Simulation summary

Compound & Space group & System & Theory & Calculated VBM–CBM gap [eV] & expt. \\
\hline
HfSnS2Se2 & P2/m & +3% biaxial strain in the (100) plane, other dimensions held & PBE+D3(BJ) & 0.00 & - \\
HfNb$_{5}$Ti$_{4}$Si$_{6}$ (hafnium niobium titanium silicide) & Amm2 & - & PBEsol & 0.00 & - \\
SiO2 & Ima2 & +2% biaxial strain in the (001) plane & r2SCAN & 6.22 & unstrained SiO2 (phase not stated): band gap 9.0 eV (indirect) \\
TiRu$_{3}$O$_{8}$ (titanium ruthenium oxide) & P2/m & - & r2SCAN & 0.00 & - \\
ordered WS$_{1.5}$Se$_{0.5}$ & P3m1 & pressure: 1.5 GPa & GW (G0W0@PBE) & 1.12 & - \\
calcium nitride hydride (Ca$_{2}$NH) & P$\bar{3}$m1 & shear strain of +4.5% between the [11$\bar{2}$0] and [1$\bar{1}$00] directions & PBE & 1.55 & - \\
HfGeSi2O8 & P2221 & - & HSE06@PBE & 5.54 & - \\
CaMgAsBr & Pmm2 & - & GW (G0W0@PBE) & 1.98 & - \\
HgAgBrI & P3m1 & pressure: 3 GPa & revTPSS & 0.00 & - \\
TiSnS3Se & - & sheet, +2% biaxial strain in its plane & LDA & 0.00 & - \\
Ga$_{4}$PAs$_{2}$Sb & Pm & -1.5% biaxial strain parallel to (100), zero out-of-plane strain & PBEsol & 0.00 & - \\
hafnium orthosilicate (HfSiO$_{4}$) & P6$_{3}$mc & - & HSE06@PBE & 6.40 & HfSiO4 (amorphous): band gap 6.0 eV \\
aluminum antimonide (AlSb) & F$\bar{4}$3m & pressure: 3 GPa & PBE0@PBE & 2.32 & AlSb (F-43m) at ambient pressure: band gap 1.6 eV \\
vanadium mononitride (VN) & P$\bar{6}$m2 & using the NbN cell parameters & PW91 & 0.00 & unstrained VN (NaCl type, Fm-3m): band gap 0 eV (a metal, no gap) \\
NbMoN2Br2 & P-6m2 & - & PBE+D3(BJ) & 0.00 & - \\
Ca$_{2}$PdO$_{3}$ (calcium palladium oxide) & Immm & using the Sr$_{2}$PdO$_{3}$ cell parameters & LDA & 0.00 & - \\
In2GaAl3N6 & P3m1 & - & PBE & 2.05 & - \\
HfZrMo$_{2}$O$_{8}$ (hafnium zirconium molybdenum oxide) & C222 & - & AM05 & 0.00 & - \\
NbBiCl (niobium bismuth chloride) & P3m1 & - & rev-vdW-DF2 & 0.00 & - \\
boron nitride (BN) & P6$_{3}$/mmc & - & GW (G0W0@PBE) & 5.24 & band gap 5.8 eV (hexagonal, direct) \\
AsB$_{3}$O$_{6}$ & C2 & +1% uniaxial deformation along [001] & r2SCAN & 5.06 & - \\
HgZn$_{2}$S$_{3}$ (mercury zinc sulfide) & P6$_{3}$mc & - & PBE0@PBE & 2.31 & - \\
NaGdGa6 & P4/mmm & -1.5% biaxial strain in the (110) plane & PW91 & 0.00 & - \\
Lu$_{4}$AlNbO$_{10}$ (lutetium aluminum niobium oxide) & Cc & (100) in-plane biaxial strain of -3.6% & rev-vdW-DF2 & 3.35 & - \\